Calculated properties

* RaSi2O5 (C2/c): r²SCAN density-of-states mass of the electrons 0.44 mₑ, density-of-states mass of the holes 8.65 mₑ, electrons' least distance to the next band, among the states near their edge 0.83 eV, electron mass in the lightest direction 0.43 mₑ, electron mass in the heaviest direction 0.46 mₑ, distance from the electrons' edge to the other spin's 0.00 eV
* PbOHCl (Pnma): r²SCAN density-of-states mass of the electrons 1.95 mₑ, density-of-states mass of the holes 2.46 mₑ, electrons' least distance to the next band, among the states near their edge 0.00 eV, electron mass in the lightest direction 0.53 mₑ, electron mass in the heaviest direction 2.95 mₑ, distance from the electrons' edge to the other spin's 0.00 eV
* Lu2MgS4 (Fd-3m): a calculation of effective masses (r2SCAN on HSE06's structure, without spin-orbit coupling) density-of-states mass of the electrons 0.45 mₑ, density-of-states mass of the holes 2.58 mₑ, mean hole mass 1.12 mₑ, electrons' least distance to the next band, among the states near their edge 0.41 eV, electron mass in the lightest direction 0.47 mₑ, electron mass in the heaviest direction 0.47 mₑ
* rock-salt YN: r²SCAN density-of-states mass of the electrons 0.65 mₑ, density-of-states mass of the holes 1.29 mₑ, electron mass in the lightest direction 0.23 mₑ, electron mass in the heaviest direction 0.23 mₑ, distance from the electrons' edge to the other spin's 0.00 eV, holes' least distance to the next band, among the states near their edge 0.00 eV
* Ba8In8O19 (barium indium oxide) (Cm): r²SCAN density-of-states mass of the electrons 0.56 mₑ, density-of-states mass of the holes 6.88 mₑ, electrons' least distance to the next band, among the states near their edge 0.85 eV, electron mass in the lightest direction 0.38 mₑ, electron mass in the heaviest direction 0.74 mₑ, distance from the electrons' edge to the other spin's 0.00 eV
* MgMoN2 (magnesium molybdenum nitride) (P63/mmc): r2SCAN, without spin-orbit coupling, at 300 K density-of-states mass of the electrons 3.58 mₑ, density-of-states mass of the holes 0.50 mₑ
* RuSb12O20 (I23): r²SCAN density-of-states mass of the electrons 6.95 mₑ, density-of-states mass of the holes 9.49 mₑ, electrons' least distance to the next band, among the states near their edge 0.00 eV, electron mass in the lightest direction 5.25 mₑ, electron mass in the heaviest direction 5.25 mₑ, distance from the electrons' edge to the other spin's 0.00 eV
* cubic SnSrO3 (Pm-3m): r²SCAN density-of-states mass of the electrons 0.23 mₑ, density-of-states mass of the holes 5.44 mₑ, electrons' least distance to the next band, among the states near their edge 3.60 eV, electron mass in the lightest direction 0.23 mₑ, electron mass in the heaviest direction 0.23 mₑ, distance from the electrons' edge to the other spin's 0.00 eV
* AlSb (aluminum antimonide): a calculation of effective masses (r2SCAN on HSE06's structure, without spin-orbit coupling) density-of-states mass of the electrons 1.37 mₑ, density-of-states mass of the holes 1.39 mₑ, mean hole mass 0.39 mₑ, electrons' least distance to the next band, among the states near their edge 0.21 eV, electron mass in the lightest direction 0.35 mₑ, electron mass in the heaviest direction 0.35 mₑ [experimental value: hole mass = 0.4 m_e, electron mass = 0.3 m_e (approximate)]
* YMoN3 (yttrium molybdenum nitride) (Pna21): r2SCAN+rVV10 density-of-states mass of the electrons 1.68 mₑ, density-of-states mass of the holes 3.96 mₑ, electrons' least distance to the next band, among the states near their edge 0.00 eV, electron mass in the lightest direction 0.64 mₑ, electron mass in the heaviest direction 1.76 mₑ, distance from the electrons' edge to the other spin's 0.00 eV
* SrSi2O5 (C2/c): r²SCAN density-of-states mass of the electrons 0.48 mₑ, density-of-states mass of the holes 3.99 mₑ, electrons' least distance to the next band, among the states near their edge 0.94 eV, electron mass in the lightest direction 0.47 mₑ, electron mass in the heaviest direction 0.51 mₑ, distance from the electrons' edge to the other spin's 0.00 eV
* Tl3IrCl6 (thallium iridium chloride) (P21/c): r2SCAN+rVV10 density-of-states mass of the electrons 0.78 mₑ, density-of-states mass of the holes 3.07 mₑ, electrons' least distance to the next band, among the states near their edge 0.11 eV, electron mass in the lightest direction 0.52 mₑ, electron mass in the heaviest direction 1.50 mₑ, distance from the electrons' edge to the other spin's 0.00 eV
* Sr7Mo4O19 (C2/m): a calculation of effective masses (r2SCAN on HSE06's structure, without spin-orbit coupling) density-of-states mass of the electrons 3.59 mₑ, density-of-states mass of the holes 9.71 mₑ, mean hole mass 11.18 mₑ, electrons' least distance to the next band, among the states near their edge 0.01 eV, electron mass in the lightest direction 0.60 mₑ, electron mass in the heaviest direction 22.09 mₑ
* Bi14WO24 (bismuth tungsten oxide) (P1): a calculation of effective masses (r2SCAN on HSE06's structure, without spin-orbit coupling) density-of-states mass of the electrons 1.47 mₑ, density-of-states mass of the holes 8.15 mₑ, mean hole mass 8.32 mₑ, electrons' least distance to the next band, among the states near their edge 0.21 eV, electron mass in the lightest direction 0.89 mₑ, electron mass in the heaviest direction 1.93 mₑ
* Mg2Na3SbO6 (C2/m): r2SCAN+rVV10 density-of-states mass of the electrons 0.41 mₑ, density-of-states mass of the holes 13.23 mₑ, electrons' least distance to the next band, among the states near their edge 3.77 eV, electron mass in the lightest direction 0.40 mₑ, electron mass in the heaviest direction 0.46 mₑ, distance from the electrons' edge to the other spin's 0.00 eV
* LuAM (Al2Lu4O9): r²SCAN density-of-states mass of the electrons 0.42 mₑ, density-of-states mass of the holes 14.25 mₑ, electrons' least distance to the next band, among the states near their edge 1.11 eV, electron mass in the lightest direction 0.41 mₑ, electron mass in the heaviest direction 0.44 mₑ, distance from the electrons' edge to the other spin's 0.00 eV
* double perovskite AgCs2AsCl6 (Fm-3m): r2SCAN+rVV10 density-of-states mass of the electrons 0.89 mₑ, density-of-states mass of the holes 1.12 mₑ, electrons' least distance to the next band, among the states near their edge 2.05 eV, electron mass in the lightest direction 0.36 mₑ, electron mass in the heaviest direction 0.36 mₑ, distance from the electrons' edge to the other spin's 0.00 eV
* La2GaN3 (lanthanum gallium nitride) (C2/c): r2SCAN, without spin-orbit coupling, at 300 K density-of-states mass of the electrons 1.49 mₑ, density-of-states mass of the holes 1.87 mₑ
* BeP2N4 (R-3): a calculation of effective masses (r2SCAN on HSE06's structure, without spin-orbit coupling) density-of-states mass of the electrons 1.12 mₑ, density-of-states mass of the holes 1.78 mₑ, mean hole mass 1.11 mₑ, electrons' least distance to the next band, among the states near their edge 0.28 eV, electron mass in the lightest direction 0.47 mₑ, electron mass in the heaviest direction 2.02 mₑ
* pyrochlore Sn2Ho2O7: r²SCAN density-of-states mass of the electrons 0.35 mₑ, density-of-states mass of the holes 4.46 mₑ, electrons' least distance to the next band, among the states near their edge 1.73 eV, electron mass in the lightest direction 0.36 mₑ, electron mass in the heaviest direction 0.36 mₑ, distance from the electrons' edge to the other spin's 0.00 eV
* GaTe (gallium telluride) (R-3m): a calculation of effective masses (r2SCAN on HSE06+D3's structure, without spin-orbit coupling) density-of-states mass of the electrons 0.52 mₑ, density-of-states mass of the holes 0.34 mₑ, mean hole mass 0.23 mₑ, electrons' least distance to the next band, among the states near their edge 1.46 eV, electron mass in the lightest direction 0.21 mₑ, electron mass in the heaviest direction 0.23 mₑ [experimental value: GaTe (C2/m): hole mass = 0.6 m_e (single crystal, density-of-states mass from a fit to Hall data)]
* SrGe2O5 (C2/c): r²SCAN density-of-states mass of the electrons 0.45 mₑ, density-of-states mass of the holes 7.87 mₑ, electrons' least distance to the next band, among the states near their edge 0.68 eV, electron mass in the lightest direction 0.45 mₑ, electron mass in the heaviest direction 0.46 mₑ, distance from the electrons' edge to the other spin's 0.00 eV
* C (Fd-3m): a calculation of effective masses (r2SCAN on HSE06's structure, without spin-orbit coupling) density-of-states mass of the electrons 1.63 mₑ, density-of-states mass of the holes 1.25 mₑ, mean hole mass 0.42 mₑ, electrons' least distance to the next band, among the states near their edge 1.86 eV, electron mass in the lightest direction 0.39 mₑ, electron mass in the heaviest direction 0.39 mₑ [experimental value: hole mass = 0.75 m_e (diamond, 300 K, density-of-states), electron mass = 0.386 m_e (diamond, single crystal, conductivity, time-resolved cyclotron resonance)]
* Al5As3S3 (Pmm2): r2SCAN+rVV10, without spin-orbit coupling, at 300 K density-of-states mass of the electrons 0.42 mₑ, density-of-states mass of the holes 1.10 mₑ